crystal, space group, case, functional, remark, result, lab value
intermetallic AgAl, P-6m2, "(11-20) facet, 4.4 Å slab", PBE, -, density of states within about 0.2 eV of the Fermi level 0.542 states/eV per atom, -
intermetallic NiAuSn2, P-3m1, "(11-20) facet, 6.3 Å slab", PBE, -, surface energy 0.83 J/m², -
potassium tetrafluoroaurate(III), I4/mcm, "neutral Au on the K site (Au_K), 24-atom simulation cell, with respect to the elemental phases", SevenNet-l3i5 (machine-learned potential), -, formation energy 5.92 eV, -
intermetallic SrGa2Al2, C2/m, "(010) facet, 4.4 Å slab", PBEsol, doubtful, density of states within about 0.2 eV of the Fermi level 0.661 states/eV per atom, -
K2TaSbO6, P4/mmm, "N substituting for O (next to 1 Sb and 1 Ta), 8.33% N", TPSS, -, net spin moment of the cell 1 μB; largest spin moment on one atom 0.504 μB, -
3R-MoS2, R3m, "sheet, 4 layers", LDA, -, hole mass (harmonic mean over directions) 0.684 m_e, -
Zn2Te3O8, C2/c, "(001) facet, 17.3 Å slab", MACE-MPA-0 (machine-learned potential), -, surface energy 0.34 J/m², -
copper gallium aluminum oxide (Cu2GaAlO4), P-3m1, "substitutional Ge on the Al site (Ge_Al), -1.2% biaxial strain in the (0001) plane, 1/4 doping", PBEsol, -, substitution energy 5.38 eV, -
titanium zirconium sulfide (Ti2ZrS6), P-3m1, "substitutional Bi on the Zr site (Bi_Zr), site fraction 1/4", PBE+D3(BJ), doubtful, lattice constant c 16.63 Å, -
Zn5S4Se, R3m, "(11-20) facet, 5.7 Å slab", optB88-vdW, -, ionization energy 6.23 eV, -
Al2PAs, R3m, "Se substituting for As, 1 in 13", PBE, -, calculated widest gap near the Fermi level 1.394 eV; calculated gap between filled and empty levels 0.000 eV, -
MnP-type PdSi, Pnma, "(010) surface, 6.9 Å film", PBE, doubtful, density of states within about 0.2 eV of the Fermi level 0.412 states/eV per atom, -
SnGe2SiO8, Pm, -, PBE, -, formation energy -1.77 eV per atom, -
HfZrNi2Sn2, R3m, "neutral Ni-on-Sn antisite (site 1 of 2), 24-atom cell", LDA, -, calculated gap between filled and empty levels 0.000 eV, -
Ba2ZrSi2O8, P4bm, -, LDA, -, formation energy -3.37 eV per atom, -
zinc-blende indium monoantimonide, F-43m, "(110) facet, 13.9 Å slab", PBEsol, -, ionization energy 4.53 eV, "ionisation energy = 4.84 eV (single crystal, (110) face, 1x1 surface)"
Cd5HgS2Se4, P3m1, "neutral missing S atom (v_S) (next to 1 Cd and 3 Hg), 36 atoms/cell", PBE0@PBE, -, calculated widest gap near the Fermi level 2.309 eV; calculated gap between filled and empty levels 2.309 eV, -
Pt3PdSb8, R-3, -, PBE, -, density 9.836 g/cm³; mean distance to the nearest neighbour 2.711 Å; lattice constant a 9.274 Å; lattice constant c 11.32 Å; mean distance from Sb to its 4 nearest neighbours 2.750 Å, -
SnHgSeTe, Pm, "substitutional Ga on the Hg site (Ga_Hg) (next to 1 Se and 5 Te), biaxial ε_∥ = -1.6% on (100) ≡ {100}_tet, doping level 1/8", rVV10, -, density of states within about 0.4 eV of the Fermi level 0.360 states/eV per atom, -
Sn2SeTe, R-3m, "(11-20) facet, 4.3 Å slab", HSE06, -, ionization energy 5.03 eV, -
tungsten titanium oxide (WTiO4), Cmmm, "(010) facet, 13.7 Å slab", r²SCAN, -, density of states within about 0.2 eV of the Fermi level 0.658 states/eV per atom, -
HfMoCN, P3m1, -, SevenNet-l3i5 (machine-learned potential), -, lowest optical phonon at the zone centre (negative if imaginary) 143.3 cm⁻¹, -
GaAlSb2, R3m, "Cd substituting for Al, 1 in 7", LDA, -, calculated gap between filled and empty levels 0.000 eV, -
GeSi3O8, P2/m, -, PBEsol, -, bulk modulus 276 GPa, -
manganese thiophosphate, C2/m, "sheet, 2-layer stack", r2SCAN+rVV10, not the ground state, ionization energy 5.70 eV, -
K2Be2AsP, P-6m2, -, PBEsol, -, lattice constant a 3.797 Å; lattice constant c 10.26 Å, -
indium gallium arsenide (In3Ga2As5), I-4m2, "(100) facet, 6.4 Å slab", PBE, -, ionization energy 4.85 eV, -
NbSiC2, P63mc, "neutral Si on the Nb site (Si_Nb), 32-atom simulation cell, with respect to the elemental phases", SCAN, doubtful: it includes the strain energy of another functional's geometry, formation energy -0.47 eV, -
NbSeTe, P63mc, "sheet, 5-layer stack", PBE+D3(BJ), -, mean distance to the nearest neighbour 2.656 Å; height between the outermost atoms 29.81 Å; mean spacing of the layers 6.570 Å, -
γ-TaNO, -, "(001) facet, 12.8 Å slab", PBEsol, -, calculated band gap 1.63 eV, "bulk TaNO (C2/m): band gap = 2.03 eV (powder, optical)"
silver subfluoride (Ag2F), P-3m1, "(10-10) facet, 10.2 Å slab", r2SCAN+D3(BJ), -, density of states within about 0.2 eV of the Fermi level 0.088 states/eV per atom, -
ZrGeSi2N4O2, P1, -, r²SCAN, doubtful: it includes the strain energy of another functional's geometry, energy of mixing from GeSiN2O and ZrSiN2O in the Cc structure 39.21 meV/atom, -